At the r²SCAN+rVV10 level, CrSiTe4 in C2/m shows a maximum spin moment within an atomic sphere of 2.89 μ_B. According to DFT (r2SCAN), CaCr2As2 in I4/mmm has a maximum spin moment within an atomic sphere of 3.08 μ_B. At the DFT (r2SCAN) level, FeGe2 in Fm-3m shows a maximum spin moment within an atomic sphere of 2.26 μ_B. As measured, FeGe2 (tetragonal Al2Cu type, I4/mcm) has an ordered moment of 1.2 μB (for Fe). At the DFT (r2SCAN) level, CaCo5As3 in Cmcm shows a maximum spin moment within an atomic sphere of 1.31 μ_B and an energy of the most stable non-altermagnetic spin configuration with respect to the most stable altermagnetic one of -86 meV per magnetic atom. At the r²SCAN+rVV10 level, monoclinic CrS4Sb in C2/m, no. 12 shows a maximum spin moment within an atomic sphere of 2.68 μ_B. According to DFT (r2SCAN), CoPd2Pt9 in P4/mmm has a maximum spin moment within an atomic sphere of 2.34 μ_B. According to r²SCAN+rVV10, orthorhombic CaCuGdTe3 in Cmcm, no. 63 has a maximum spin moment within an atomic sphere of 7.02 μ_B, a mean spin splitting ⟨ΔE_s⟩ of the filled bands (topmost 1 eV) of 0.011 eV, a mean spin-splitting energy over the first 1 eV of the unoccupied bands of 0.004 eV and an energy of the most stable non-altermagnetic spin configuration with respect to the most stable altermagnetic one of 0.0 meV per magnetic atom. According to DFT (r2SCAN), monoclinic C3S3Ti2V4 in C2/c, no. 15 has a maximum spin moment within an atomic sphere of 0.57 μ_B. At the DFT (r2SCAN) level, tetragonal GeNbTi in P4/nmm, no. 129 shows a maximum spin moment within an atomic sphere of 0.43 μ_B. At the DFT (r2SCAN) level, monoclinic Mn2N6Sr5 in C2/c, no. 15 shows a maximum spin moment within an atomic sphere of 1.83 μ_B and an energy of the most stable non-altermagnetic spin configuration with respect to the most stable altermagnetic one of -13 meV per magnetic atom. According to r²SCAN+rVV10, monoclinic Te4TiZr2 in C2/m, no. 12 has a maximum spin moment within an atomic sphere of 1.13 μ_B. According to r²SCAN+U, tetragonal Ba2LaO7Ti2 in I4/mmm, no. 139 has a maximum spin moment within an atomic sphere of 0.31 μ_B. According to r²SCAN+U+rVV10, trigonal BiCl6MnNa in P-31c, no. 163 has a maximum spin moment within an atomic sphere of 4.50 μ_B. According to DFT (r2SCAN), YRh3O6 in Cmmm has a maximum spin moment within an atomic sphere of 0.70 μ_B. According to r²SCAN+rVV10, monoclinic Cm2SBr4 in C2/c, no. 15 has a maximum spin moment within an atomic sphere of 6.73 μ_B and an energy of the most stable non-altermagnetic spin configuration with respect to the most stable altermagnetic one of -2.7 meV per magnetic atom. At the DFT (r2SCAN) level, hexagonal GeMnSc in P-62m, no. 189 shows a maximum spin moment within an atomic sphere of 3.55 μ_B.